DFT results

Formula & Space group & expt. & Method & Result \\
\hline
AgTlO$_{2}$ & R$\bar{3}$m & - & HSE06 & calculated E$_{g}$ (direct) 0.74 eV \\
NbGaSr$_{2}$O$_{6}$ & I4/m & band gap 3.8 eV (powder, diffuse reflectance) & HSE06 & calculated E$_{g}$ (direct) 4.96 eV; calculated E$_{gap}$ with SO coupling 4.92 eV \\
M'-type lutetium orthotantalate & - & LuTaO4 (phase not stated): density 9.75 g/cm³ & HSEsol & calculated E$_{g}$ (direct) 6.11 eV; calculated E$_{gap}$ with SO coupling 5.71 eV; calculated density 10.00 g/cm^3; energy relative to competing phases -64 meV per atom \\
NaScO2 & R-3m & - & HSE06 & calculated E$_{g}$ (direct) 3.31 eV \\